[vdW-DF2] rock-salt NaCl (space group Fm-3m): unit cell dimension a = 5.676 Å; vs observed: a = 5.63 Å (NaCl type, 298 K)
[vdW-DF3-opt2] Cu₂MnAl Heusler alloy: unit cell dimension a = 5.888 Å; vs observed: a = 5.937 Å (L2_1 Heusler)
[HSEsol] AuTeI (space group P21/c): unit cell dimension a = 7.463 Å, lattice parameter b = 7.732 Å, unit-cell parameter c = 7.231 Å, β = 106.89 deg; vs observed: a = 7.313, b = 7.624, c = 7.255 Å (crystal structure determination, on the paper's own axes)
[r2SCAN+D3] Ce3Al (space group P63/mmc): unit cell dimension a = 6.697 Å, unit-cell parameter c = 5.265 Å; vs observed: a = 7.04, c = 5.451 Å (α, hexagonal)
[r²SCAN] K2Mn(SO4)2·2H2O (space group P-1): unit cell dimension a = 6.538 Å, lattice parameter b = 7.307 Å, unit-cell parameter c = 10.673 Å, α = 72.73 deg, β = 74.03 deg, interaxial angle gamma = 69.87 deg
[r²SCAN] strontium magnesium tetrafluoride (SrMgF₄) (space group #4): unit cell dimension a = 7.473 Å, lattice parameter b = 16.888 Å, unit-cell parameter c = 7.801 Å, β = 105.00 deg
[r2SCAN0] hexagonal LaBr3 (space group P63/m): unit cell dimension a = 8.059 Å, unit-cell parameter c = 4.505 Å; vs observed: a = 7.971, c = 4.522 Å
[BLYP] cubic CaZrO3 (space group Pm-3m): unit cell dimension a = 4.168 Å; vs observed: a = 4.02 Å (diffraction)
[vdW-DF2] hexagonal perovskite Ba₅Nb₄O₁₅: unit cell dimension a = 5.947 Å, unit-cell parameter c = 12.094 Å; vs observed: a = 5.788, c = 11.778 Å (5H)
[r²SCAN] fangite (Tl₃AsS₄): unit cell dimension a = 9.053 Å, lattice parameter b = 10.973 Å, unit-cell parameter c = 9.205 Å; vs observed: a = 8.894, b = 10.855, c = 9.079 Å (diffraction, on the paper's own axes)
[r2SCAN+rVV10] CuSe3Br (space group Pmna): unit cell dimension a = 14.340 Å, lattice parameter b = 4.555 Å, unit-cell parameter c = 7.615 Å; vs observed: a = 14.363, b = 4.488, c = 7.696 Å (diffraction, on the paper's own axes)
[HSEsol] Ag₂Nb(S₂)(P₂S₆) (space group #62): unit cell dimension a = 12.209 Å, lattice parameter b = 26.363 Å, unit-cell parameter c = 6.731 Å; vs observed: a = 12.219, b = 26.372, c = 6.752 Å (diffraction, on the paper's own axes)